Al₃PAs₂ (I4̄m2, tetragonal)
functional: PBE0
calculated smallest valence-to-conduction band gap at the same k-point: 3.299 eV

LuRu (Pm3̄m, cubic)
functional: rSCAN
V/N: 18.2 A^3/atom
experiment: volume 18.45 Å³/atom (diffraction)

Zn₂HgTe₃ (P1, triclinic), [001] axis strained by +2.4%, remaining dimensions unchanged
functional: GGA-PBEsol
remark: doubtful: the gap is so narrow that the bands may be crossed or inverted
calculated smallest valence-to-conduction band gap at the same k-point: 0.277 eV

ScTi3N4 (P63/mmc)
functional: LDA
remark: doubtful: it includes the strain energy of another functional's geometry
heat of formation: -2.20 eV atom⁻¹

ordered GaTe₀.₂₅Se₀.₂₅S₀.₅, nanosheet, uniaxial strain of +1.5% parallel to the shortest primitive vector, no Poisson relaxation
functional: CHGNet 0.3.0 (machine-learned potential)
energy difference ΔE with respect to the unstrained lattice: 0.632 meV atom⁻¹
σ2D (uniaxial, tensile positive): 0.436 N/m

dicalcium germanide (Fm3̄m, cubic)
functional: GGA-PBEsol
calculated smallest valence-to-conduction band gap at the same k-point: 0.512 eV

monoclinic lanthanum dititanate
functional: GGA-PBEsol
conduction-band effective mass: 1.41 mₑ

Rh₅PtNi₄ (P3m1, trigonal), under uniaxial strain of -3.6% in the [0001] direction
functional: GGA-PBEsol
remark: doubtful
unit cell dimension a: 2.675 Å
c lattice constant: 20.19 Å
density ρ: 12.53 g/cm3
mean nearest-neighbour distance: 2.481 Å
min. Pt–1NN distance: 2.675 Å
d_max from Pt to its first coordination shell: 2.724 Å

CsHgNO₃Cl₂ (P6₃/mmc, hexagonal), (101̄0) biaxial strain, ε = +1%
functional: HSE12s
calculated smallest valence-to-conduction band gap at the same k-point: 5.284 eV
experiment: unstrained CsHgNO3Cl2 (P63/mmc): band gap 3.1 eV

VIn3O6 (R3), spins alternating (10-11) planes
functional: r²SCAN
net spin moment: 0.00 μB per atom

AgCuHgSnTe₄ (I4̄, tetragonal), under uniaxial strain of -3% in the [100] direction
functional: GGA-PBEsol
energy difference ΔE with respect to the unstrained lattice: 2.517 meV atom⁻¹
uniaxial stress (tension positive): -0.809 GPa

sodium trichloride (R3̄m, rhombohedral), under uniaxial strain of +1% in the [11̄00] direction
functional: PET-OMat-S (machine-learned potential)
energy difference ΔE with respect to the unstrained lattice: 0.039 meV atom⁻¹
uniaxial stress (tension positive): 0.048 GPa